{"compound": "Ta2Se", "space_group": "#12", "method": "DFT (r2SCAN)", "calculated bandgap energy [eV]": 0.00, "experiment": "Ta2Se (P4/nmm): band gap = 0 eV (a metal, no gap)"}
{"compound": "KNaLaTaO5", "space_group": "P4/nmm", "method": "hybrid DFT (HSE06)", "calculated bandgap energy [eV]": 5.15}
{"compound": "chalcopyrite SnBeP2", "method": "DFT (r2SCAN)", "calculated bandgap energy [eV]": 1.22}
{"compound": "hexagonal RuHfP", "method": "DFT (r2SCAN)", "calculated bandgap energy [eV]": 0.00, "experiment": "band gap = 0 eV (a metal, no gap)"}
{"compound": "Zn2K3F7", "space_group": "#139", "method": "DFT (r2SCAN)", "calculated bandgap energy [eV]": 4.93}
{"compound": "HfCu2Ba2S5", "space_group": "#12", "method": "r²SCANh", "calculated bandgap energy [eV]": 1.01}
{"compound": "Dy4Se7", "space_group": "#50", "method": "hybrid DFT (HSE06)", "remark": "4f levels left out", "calculated bandgap energy [eV]": 0.00}
{"compound": "Sc2CaTe4", "space_group": "#10", "method": "hybrid DFT (HSE06)", "calculated bandgap energy [eV]": 0.87}
{"compound": "GaGeO3", "space_group": "#162", "method": "evGW0", "calculated bandgap energy [eV]": 5.02}
{"compound": "ZrCs2O3", "space_group": "#63", "method": "hybrid DFT (HSE06)", "calculated bandgap energy [eV]": 5.40}
{"compound": "BeLiP", "space_group": "#216", "method": "hybrid DFT (HSE06)", "calculated bandgap energy [eV]": 1.76}
{"compound": "CuCa2", "space_group": "#62", "method": "hybrid DFT (HSE06)", "calculated bandgap energy [eV]": 0.00}
{"compound": "SnHgRb2Se4", "space_group": "#121", "method": "an optimally tuned hybrid with spin-orbit coupling", "calculated bandgap energy [eV]": 2.82}
{"compound": "Ba5OS4", "space_group": "#79", "method": "hybrid DFT (HSE06)", "calculated bandgap energy [eV]": 3.25}
{"compound": "BaNbMo2Te3", "space_group": "P21/m", "method": "DFT (r2SCAN)", "calculated bandgap energy [eV]": 0.00}
{"compound": "MgAg2SiS4", "space_group": "#7", "method": "hybrid DFT (HSE06)", "calculated bandgap energy [eV]": 3.15}
{"compound": "V3NaO8", "space_group": "#11", "method": "hybrid DFT (HSE06)", "calculated bandgap energy [eV]": 2.99}
{"compound": "PbSi23Se48", "space_group": "#5", "method": "hybrid DFT (HSE06)", "calculated bandgap energy [eV]": 1.52}
{"compound": "TiScAs", "space_group": "#139", "method": "DFT (r2SCAN)", "calculated bandgap energy [eV]": 0.00}
{"compound": "Ruddlesden-Popper Fe2Sr3O6", "method": "DFT (r2SCAN)", "calculated bandgap energy [eV]": 1.85}
{"compound": "ordered Mg0.25Cd0.25Zn0.5S", "space_group": "#121", "method": "G0W0 with spin-orbit coupling", "calculated bandgap energy [eV]": 3.70}
{"compound": "HfSrO3", "space_group": "#63", "method": "hybrid DFT (HSE06)", "calculated bandgap energy [eV]": 5.64, "experiment": "HfSrO3 (cubic perovskite, Pm-3m): band gap = 6.1 eV"}
{"compound": "HgMo5B4", "space_group": "#47", "method": "DFT (r2SCAN)", "calculated bandgap energy [eV]": 0.00}
{"compound": "Nd2NI3", "space_group": "#12", "method": "HSE06+D3", "remark": "4f levels left out", "calculated bandgap energy [eV]": 2.00}
{"compound": "SnLa2Sb", "space_group": "#166", "method": "r²SCAN+rVV10", "calculated bandgap energy [eV]": 0.00}
{"compound": "Sr2Bi2Se5", "space_group": "P-3m1", "method": "hybrid DFT (HSE06)", "calculated bandgap energy [eV]": 1.14}
{"compound": "NiPdTe", "space_group": "P21/m", "method": "DFT (r2SCAN)", "calculated bandgap energy [eV]": 0.00}
{"compound": "BaMg5Ga3", "space_group": "Cmcm", "method": "DFT (r2SCAN)", "calculated bandgap energy [eV]": 0.00}
{"compound": "ordered AlAs0.5P0.5", "space_group": "#115", "method": "r²SCANh", "calculated bandgap energy [eV]": 2.05}
{"compound": "ordered BiSe0.5S2.5", "space_group": "#63", "method": "hybrid DFT (HSE06)", "calculated bandgap energy [eV]": 0.40}
{"compound": "HfZr7V16O56", "space_group": "R-3", "method": "hybrid DFT (HSE06)", "calculated bandgap energy [eV]": 4.06}
{"compound": "Mg15PbTe8S8", "space_group": "#5", "method": "DD-RSH-CAM with spin-orbit coupling", "calculated bandgap energy [eV]": 2.93}